Ga2SrTe4 (Cccm, No. 66), neutral missing Te atom (V(Te)) (site 1 of 2), 28 atoms per supercell / HSE06@PBE / computed widest DOS gap near the Fermi level E_F: 1.037 eV / computed ε(lowest unoccupied) − ε(highest occupied): 1.037 eV; vs measured: undoped Ga2SrTe4 (I4/mcm): band gap 0.93 eV (powder, 295 K, diffuse reflectance)
KTaO3 (R-3), (11-20) surface, 5.4 Å film / DFT-HSE06 / electron affinity (EA): 1.20 eV
Ru2V3W (Cmmm, No. 65), (010) surface, 12.7 Å slab / DFT-HSE06 / computed band gap E_g: 0.00 eV
H2O6P2Zr (P-3, No. 147), 2D form, 1 layer thick / rVV10 / hole effective mass m_h* harmonically averaged over directions: 6.080 mₑ
Cu2HfS4Tl2 (C2/m, No. 12) / DFT-HSE06 / computed band gap E_g: 1.20 eV
cubic Sc2O3 (Ia-3) / WC / computed widest DOS gap near the Fermi level E_F: 3.834 eV / computed ε(lowest unoccupied) − ε(highest occupied): 3.834 eV; vs measured: band gap 6.3 eV
Br3ClGeRb2 (Immm, No. 71), (100) surface, 5.2 Å slab / DFT-r2SCAN / γ_surf: 0.13 J/m^2
CoNi2Al2, (001) film, about 7 Å thick (on the ordered crystal's own axes), with Cu for the outermost Ni / DFT-HSE06 / electron work function: 4.64 eV